{"formula": "RuRhAl2", "sg": "P2/m", "case": "P4/mmm-ordered", "xc": "PBEsol", "remark": "doubtful", "density of states within about 0.4 eV of the Fermi level [states/eV per atom]": 0.404}
{"formula": "cubic strontium zirconium trioxide", "xc": "HSE06@PBE", "theoretical band gap [eV]": 5.23}
{"formula": "Ga4Al3N4Sb3", "sg": "Cm", "xc": "PBEsol", "mean distance from the Sb site to its 4 nearest neighbours [Å]": 2.814}
{"formula": "Mo3ReS7Te", "sg": "Cm", "case": "+2.25% biaxial strain in the (100) plane", "xc": "PBE+D3(BJ)", "longest distance from Mo to its first shell of neighbours [Å]": 2.452, "strain normal to the (100) plane [%]": -1.159}
{"formula": "ordered MoSe1.25S0.75", "sg": "Cm", "case": "[010] axis strained uniaxially by -0.5%", "xc": "PET-MAD-S 1.6+D3(BJ) (machine-learned potential)", "volume [Å³/atom]": 19.6}
{"formula": "příbramite (copper antimony diselenide)", "xc": "PBE+D3(BJ)", "theoretical smallest direct gap [eV]": 0.623}
{"formula": "Ba2TiZrO6", "sg": "P4/mmm", "case": "+2% uniaxial strain along [100], other dimensions held", "xc": "r2SCAN", "electron effective mass [m_e]": 0.69}
{"formula": "Cr2Fe2C", "sg": "P4/mmm", "case": "[001] axis strained uniaxially by +1%", "xc": "PBE", "remark": "doubtful: the average over energy may be far from the value at the Fermi level itself, and can even change the other way", "density of states within about 0.2 eV of the Fermi level [states/eV per atom]": 0.901}
{"formula": "HfCo5NiGe6", "sg": "Cmm2", "case": "P = 15 GPa", "xc": "MACE-MPA-0 (machine-learned potential)", "volume [Å³/atom]": 12.4}
{"formula": "stannic selenide (SnSe2)", "case": "nanosheet", "xc": "PBE", "ionization potential [eV]": 6.05}
{"formula": "GaAl2BN4", "sg": "P-6m2", "xc": "PBEsol+D3(BJ)", "hole mass (harmonic mean over directions) [m_e]": 0.515}
{"formula": "LiPd2Sn", "sg": "Fm-3m", "xc": "PBEsol", "bulk modulus [GPa]": 125}
{"formula": "C14 Laves phase TiFe2", "measured": "volume 13.00 Å³/atom (diffraction)", "xc": "PBEsol", "volume [Å³/atom]": 11.8}
{"formula": "double perovskite Cs2AgInF6", "xc": "PBEsol", "lowest optical phonon at the zone centre (negative if imaginary) [cm⁻¹]": 55.59, "mean electronic relative permittivity": 2.734, "long-wavelength refractive index (mean over directions)": 1.653, "birefringence (extraordinary less ordinary index)": 0.000}
{"formula": "PdFe", "sg": "P-6m2", "measured": "PdFe (CuAu type, P4/mmm): ordered moment 2.9 μB (for Fe, ordered state)", "xc": "BLYP", "density of states within about 0.2 eV of the Fermi level [states/eV per atom]": 1.048, "mean Fermi velocity [10⁵ m/s]": 3.167, "spin polarisation near the Fermi level [%]": -73.45, "largest spin moment on one atom [μB]": 2.911, "Drude plasma energy (mean over directions) [eV]": 5.830, "Drude plasma energy (in the basal plane) [eV]": 6.147}
{"formula": "Ga2AlInAs3Sb", "sg": "Pmm2", "case": "under biaxial strain of -1.5% in the (010) plane", "xc": "GFN1-xTB (tight binding)", "energy relative to the unstrained cell [meV/atom]": 3.776, "mean in-plane stress, positive in tension [GPa]": -1.640}